DFT results

hcp Li (P63/mmc)
functional: DFT (PBE)
average volume per atom: 20.1 A^3/atom
observed: volume 21.34 Å³/atom (78 K, diffraction)

HfSiC2 (R3m, rhombohedral), +2% uniaxial strain along [0001]
functional: r2SCAN meta-GGA
calculated Eg (direct): 1.531 eV

Ru2RhNi (P3m1, trigonal)
functional: DFT (PBE)
average volume per atom: 13.3 A^3/atom

ordered Ge0.5Sn0.5C (P-4m2, tetragonal)
functional: PBEsol+D3(BJ)
calculated bandgap: 1.24 eV

hcp yttrium, +1.5% biaxial strain in the (11-20) plane
functional: MACE-MPA-0 (machine-learned potential)
average volume per atom: 33.1 A^3/atom
observed: unstrained Y (P63/mmc): volume 33.79 Å³/atom (diffraction)

LaMgBN (P4/nmm, tetragonal)
functional: DFT (PBEsol)
bulk modulus K: 99 GPa

rhombohedral germanium telluride, -2% biaxial strain in the (0001) plane
functional: DFT (PBE)
average volume per atom: 27.6 A^3/atom
observed: unstrained GeTe (Fm-3m): volume 27.27 Å³/atom (diffraction)

ordered K0.75Li0.25F (Pm-3m, cubic)
functional: DFT (PBEsol)
average volume per atom: 16.9 A^3/atom

2H graphite (carbon), -3% uniaxial strain along [11-20]
functional: DFT-LDA
energy difference ΔE with respect to the unstrained lattice: 26.38 meV/atom
uniaxial stress σ (positive in tension): -33.51 GPa

rock-salt SrTe (Fm-3m), -2% uniaxial strain along [001]
functional: DFT (PBEsol)
average volume per atom: 35.6 A^3/atom

B1 rubidium chloride, at 0.5 GPa
functional: DFT (PBE)
average volume per atom: 36.4 A^3/atom
observed: RbCl (Fm-3m) at ambient pressure: volume 35.60 Å³/atom (diffraction)

ZrTaC2 (P4/mmm, tetragonal)
functional: r2SCAN meta-GGA
average volume per atom: 12.0 A^3/atom